Q: What does PBE give for ordered Mg0.25Zn0.75Se (Pmm2, No. 25)?
A: The mass per unit volume is 4.555 g/cm³, the ⟨d_NN⟩ is 2.498 Å, the lattice parameter a is 4.099 Å, the b-axis length is 8.214 Å, the unit-cell parameter c is 5.807 Å and the average of the 4 shortest interatomic distances from the Se site is 2.514 Å.

Q: What does rev-vdW-DF2 give for B1 Ga2 N2 Sb1 (P3m1, No. 156)?
A: The DOS near E_F (about ±0.2 eV) is 0.148 states/eV per atom.

Q: What does r2SCAN give for Hf2TaNbC4 (C2/m) (+2.25% shear strain between [010] and [100])?
A: The ⟨d_NN⟩ is 2.242 Å, the min. Ta–1NN distance is 2.224 Å and the longest Ta–X distance (X = first-shell neighbor) is 2.263 Å.

Q: What does HSE06@PBE give for wurtzite cadmium(II) sulfide (biaxial ε_∥ = +1%, (10-10) plane)?
A: The calculated E_g^dir is 2.045 eV.
Experiment gives unstrained CdS (P63mc) a band gap of 2.42 eV.

Task: estimate the LDA result for Re1 S1 Se3 W1 (P3m1, No. 156) (remark: doubtful: it includes the strain energy of another functional's geometry).
Answer: heat of formation -0.44 eV atom⁻¹

Task: estimate the PBEsol result for Al1 Ga1 In2 P4 (I-4, No. 82) (biaxial ε_∥ = -1%, (100) plane).
Answer: hole effective mass m_h* harmonically averaged over directions 0.228 m_e, strain energy per atom 1.618 meV per atom and mean in-plane normal stress in the tension-positive convention -1.127 GPa

Task: estimate the rev-vdW-DF2 result for Al1 Br1 In1 P1 (P4mm, No. 99).
Answer: heat of formation -0.27 eV atom⁻¹

Q: What does SevenNet-l3i5 (machine-learned potential) give for cubic perovskite AgMgF3 (Pm-3m, No. 221)?
A: The heat of formation is -2.54 eV atom⁻¹.